First-principles data

Q: What does r²SCAN give for PtDyAs (10-14) (P6$_{3}$/mmc)?
A: The r2SCAN E$_{ads}$(CO$_{2}$, molecular) is -2.02 eV.

Q: What does r²SCAN give for the neutral Va$_{Ga}$ defect in Ga$_{4}$Au$_{6}$La (P-6m2) (Ga-rich limit)?
A: The E$_{f}$ is 0.92 eV.

Task: estimate the r²SCAN result for Mg$_{26}$BaSe$_{27}$ (210) (Fm-3m) (remark: perhaps lowered by a distortion).
Answer: γ$_{surf}$ 0.52 J m-2

Task: estimate the r²SCAN+rVV10 result for the (10-11) surface of SrIn3 (P63/mmc).
Answer: γ$_{surf}$ 0.73 J m-2

Q: What does r²SCAN give for Ni7Pt (Fm-3m)?
A: The ρ is 11.15 g/cm3, the energy above the lowest-energy combination of other phases is 10 meV per atom, the atomization energy per atom is 4.82 eV/atom and the density of states at the Fermi level is 1.11 per eV per atom.

Task: estimate the r²SCAN+rVV10 result for LiNbO3-type ReLiO$_{3}$.
Answer: net spin moment 0.00 μB per atom

Task: estimate the r²SCAN result for Zn$_{3}$MgO$_{4}$ (Pmn2$_{1}$).
Answer: E$_{f}$ -1.95 eV/atom

Q: What does r²SCAN+U give for V$_{7}$NiBa$_{24}$O$_{40}$ (I-4m2)?
A: The E$_{f}$ is -2.88 eV/atom.

Task: estimate the r²SCAN result for LiSc2O3 (C2/m).
Answer: shear modulus μ 100 GPa and Young modulus 245 GPa

Q: What does r²SCAN give for NiRhTe4 (C2/m)?
A: The volume is 24.2 Å3/atom.

Task: estimate the r²SCAN result for CuPdHf$_{4}$ (103) (P4/mmm).
Answer: γ$_{surf}$ 1.83 J m-2

Q: What does r²SCAN give for Zn$_{2}$HgSe$_{3}$ (100) (Imm2)?
A: The γ$_{surf}$ is 0.32 J m-2.

Q: What does r²SCAN give for C16 copper dialuminide (321)?
A: The γ$_{surf}$ is 1.27 J m-2.

Q: What does r²SCAN give for Cr$_{5}$Te$_{4}$Se$_{4}$ (C2/m)?
A: The volume is 23.4 Å3/atom.

Q: What does r²SCANh give for the neutral Va$_{Ni}$ defect in SnNiTh (F-43m) (Ni-rich limit)?
A: The E$_{f}$ is 1.21 eV.

Task: estimate the r²SCAN result for Sc2In4O9 (P-3c1).
Answer: calculated minimum direct band gap 3.18 eV

Q: What does r²SCAN give for Al$_{3}$Zr$_{4}$ (P6/mmm)?
A: The net spin moment is 0.00 μB per atom.

Task: estimate the r²SCAN+rVV10 result for MgSc$_{2}$O (P6$_{3}$/mmc).
Answer: ρ 3.13 g/cm3, atomization energy per atom 4.87 eV/atom and density of states at the Fermi level 0.658 per eV per atom

Q: What does r²SCAN give for CrInO$_{3}$ (11-20) (R-3) (on: cation)?
A: The E$_{ad}$ of NH$_{3}$ on a metal(loid) cation is -1.75 eV.

Q: What does HSE06 give for double perovskite YSr$_{2}$SbO$_{6}$?
A: The calculated minimum direct band gap is 5.93 eV.

Task: estimate the r²SCAN result for WEr$_{2}$O$_{6}$ (P2/c).
Answer: volume 12.1 Å3/atom

Task: estimate the HSE06 result for HgBeSi$_{2}$P$_{4}$ (I-4).
Answer: calculated bandgap energy 1.91 eV

Q: What does r²SCAN give for PbSr$_{2}$BaF$_{8}$ (I4/mmm)?
A: The shear modulus μ is 30 GPa and the Young modulus is 78 GPa.

Q: What does r²SCAN+rVV10 give for SbS$_{2}$ (C2/m)?
A: The volume is 24.0 Å3/atom.

Q: What does r²SCAN give for a neutral Ga vacancy in Pd3Cu3Ga2 (Pmmm) (Ga-rich)?
A: The E$_{f}$ is 1.71 eV.

Q: What does r²SCAN+rVV10 give for Sc$_{4}$CaO$_{6}$ (Cmcm)?
A: The ρ is 4.15 g/cm3, the energy above the lowest-energy combination of other phases is 44 meV per atom, the atomization energy per atom is 6.82 eV/atom and the density of states at the Fermi level is 0.31 per eV per atom.

Task: estimate the r²SCAN result for HfTeO$_{5}$ (C2/c).
Answer: shear modulus μ 114 GPa and Young modulus 290 GPa

Task: estimate the HSE06 result for CdCu$_{2}$SiTe$_{2}$S$_{2}$ (Fmm2).
Answer: calculated bandgap energy 1.17 eV

Q: What does HSE06 give for Mn$_{2}$CaF$_{6}$ (P-31m)?
A: The calculated minimum direct band gap is 5.07 eV.

Q: What does r²SCAN give for Ir$_{7}$Tc (Fm-3m)?
A: The volume is 14.2 Å3/atom.

In the lab, GaFeCo2 (Fm-3m) shows a saturation moment per atom of 1.292 μB.
Task: estimate the r²SCAN result for L21 GaFeCo$_{2}$.
Answer: maximum local moment m$_{max}$ 2.95 Bohr magnetons, saturation magnetisation μ_0M_s 1.32 T, magnitude of the spin polarisation P at the Fermi energy 6 % and FM stabilisation energy against the most favourable competing order 149 meV per magnetic atom

Q: What does r²SCAN give for TiRh36Sn23 (R3)?
A: The calculated bandgap energy is 0.00 eV.